First-principles data

| compound | symmetry | system | method | remark | result | experiment |
|---|---|---|---|---|---|---|
| NbCoGa2 | P4/mmm | -3% uniaxial strain along [100] | DFT-HSE06 | - | calculated band-gap energy 0.00 eV | - |
| B5N3PAs | Imm2 | +3% biaxial strain in the (100) plane | DFT-PBEsol | - | elastic strain energy 26.39 meV atom⁻¹; half-trace of the in-plane stress tensor (compression negative) 15.67 GPa | - |
| Ga2AlBAs4 | R3m | - | PET-MAD-S 1.6 (machine-learned potential) | - | lowest q = 0 optical phonon frequency ν_opt (minus sign if imaginary) 58.53 cm-1; Tr(κ_L)/3 at 300 K 25.34 W/mK; κ_lat ⊥ c at 300 K 27.59 W/mK; c-axis κ_lat at 300 K 20.83 W/mK; average κ_L at 300 K (isotopically pure) 25.83 W/mK | - |
| monoclinic hafnium dioxide | No. 14 | strained +3.38% in shear between [001] and [010] | mBJ | - | calculated smallest valence-to-conduction band gap at the same k-point 5.738 eV | unstrained HfO2 (monoclinic, P21/c): smallest direct gap = 5.61 eV (powder, 300 K, diffuse reflectance) |
| In2Al3As4Sb | Cm | - | LC-ωPBE | - | calculated band-gap energy 5.90 eV | - |
| rhombohedral Rb2InBiI6 | No. 148 | - | DFT-PBEsol | without LO-TO splitting | highest optical phonon frequency at Γ 109 cm-1 | - |
| hexagonal GaBr2I | No. 194 | ε_biax = -1% in the (11-20) plane | HISS | - | calculated band-gap energy 2.13 eV | - |
| tetragonal Ta3ZrW2 | No. 123 | ε_[001] = +2%, uniaxial | PET-OMAD-S (machine-learned potential) | - | lowest q = 0 optical phonon frequency ν_opt (minus sign if imaginary) 62.90 cm-1 | - |
| cubic discandium carbide | No. 227 | lattice fixed to that of Hf2C | DFT (LDA) | - | near-Fermi-level density of states (DOS, window half-width ≈ 0.4 eV) 0.796 states/eV per atom | - |
| MgGeAsP | I212121 | - | MN12-L | - | orientationally averaged effective hole mass (harmonic average) 0.293 m₀ | - |
| tetragonal Ti2Bi | No. 139 | ε_biax = +3% in the (100) plane | DFT (LDA) | - | volume 19.3 Å³/atom | - |
| CdI2-type vanadium(II) iodide | - | ε_[1-100] = -1.5%, uniaxial | r2SCAN+rVV10 | - | highest spin moment of any atom 2.805 μ_B; elastic strain energy 1.296 meV atom⁻¹; uniaxial normal stress (compression negative) -0.851 GPa | - |